Crystal & Symmetry & Case & Method & Remark & Result & experiment \\
\hline
AgPdS$_{4}$ & P2/c & (010)-oriented surface, 3.9 Å film & N12 & doubtful: it includes the strain energy of another functional's geometry & surface energy 0.04 J/m2 & - \\
ordered Mg$_{0.25}$Zn$_{0.75}$O & Pmc2$_{1}$ & - & MN12-SX & - & calculated widest gap near the Fermi level 2.816 eV; calculated gap between filled and empty levels 2.816 eV & Mg0.25Zn0.75O (alloy, wurtzite, P63mc): band gap = 3.8 eV (film, 300 K, optical absorption) \\
1T-hafnium diselenide & P$\bar{3}$m1 & indium on the hafnium site (InHf), 5.56% In & HSE06+D3(BJ) & - & calculated widest gap near the Fermi level 0.680 eV; calculated gap between filled and empty levels 0.000 eV & undoped HfSe2 (CdI2 type, P-3m1): band gap = 1.13 eV (indirect, optical absorption) \\
In3P2Sb & Cm & - & MACE-MPA-0 (machine-learned potential) & - & bulk modulus 53 GPa & - \\
Ag$_{5}$Cu$_{3}$ & Pmm2 & manganese on the copper site (MnCu) (site 2 of 2), 1 in 12 & DFT (PBEsol) & - & substitution energy 0.60 eV & - \\
InIrO$_{6}$Sr$_{2}$ & C2/m & neutral oxygen vacancy (VO) (4-fold site), 30-atom cell, from the pure elements & r2SCAN meta-GGA & - & defect formation energy 3.51 eV & - \\
Sr2MgSb2 & Cmc21 & (100) surface, 4.7 Å film & HSE06 hybrid DFT & - & electron affinity 2.97 eV & - \\
Ge$_{4}$HfNb$_{3}$Pt$_{4}$ & Pm & - & DFT (PBEsol) & - & volume 15.9 Å³/atom & - \\
Pd$_{4}$VW & P4/mmm & - & PET-OMAD-S (machine-learned potential) & - & shear modulus (Hill average) 87.08 GPa; Young's modulus (Hill average) 229.5 GPa; elastic constant C11 361.1 GPa; elastic constant C12 106.2 GPa; elastic constant C13 162.4 GPa; elastic constant C33 302.3 GPa & - \\
FeCo2Ga & Fm-3m & Au substituting for Co, 1 in 16 & r2SCAN meta-GGA & - & lattice constant a 5.726 Å; mean distance from the doped site to its 8 nearest neighbours 2.586 Å; change in volume per atom 2.936 % & - \\
InGa2BAs4 & Cm & (010) surface, 9.8 Å film & HSE06 hybrid DFT & - & mean distance to the nearest neighbour 2.276 Å; distance between the film's outermost nuclei 8.595 Å; shortest distance between two atoms 2.051 Å & - \\
Fe$_{5}$Ni$_{3}$PdPt & P4mm & (110)-oriented surface, 3.7 Å film & PET-OMat-S (machine-learned potential) & - & surface energy 2.15 J/m2 & - \\